Bi2Sb2Te5Se (Cm), sheet, 1 layer
functional: LDA
remark: doubtful
ionization potential: 5.45 eV

Ru3 Sb1 (111) (Pm-3m), 6.8 Å film
functional: r2SCAN
density of states within about 0.2 eV of the Fermi level: 1.510 states/eV per atom

CoPtPdNi (P4mm), (110) surface, 3.8 Å film
functional: EAM (force field)
surface energy: 2.19 J/m²

MnP-type PdSi (Pnma), (001) surface, 15.4 Å film
functional: WC
computed band gap: 0.00 eV
experiment: bulk PdSi (B31, Pnma): band gap 0 eV (a metal, no gap)

Ga2PAs (C2)
functional: PBE0
computed band gap: 2.30 eV
experiment: Ga2PAs (alloy, F-43m): band gap 2.0 eV (300 K)

aluminum antimonide
functional: PBEsol
computed smallest direct gap: 1.449 eV
experiment: smallest direct gap 2.22 eV (single crystal, 300 K, p-type, electroreflectance)

Fe2 Ge1 Si1 (P-6m2), substitutional Sn on the Si site (SnSi) (site 1 of 3), 1 in 9
functional: PBEsol
lattice constant a: 4.879 Å
lattice constant c: 7.810 Å
mean distance from the doped site to its 6 nearest neighbours: 2.506 Å
change in volume per atom: 2.144 %

Si8 Ta1 Ti2 Zr1 (Pmm2), substitutional Sb on the Si site (SbSi) (site 4 of 8), 12.5% Sb
functional: LDA
density of states within about 0.4 eV of the Fermi level: 0.479 states/eV per atom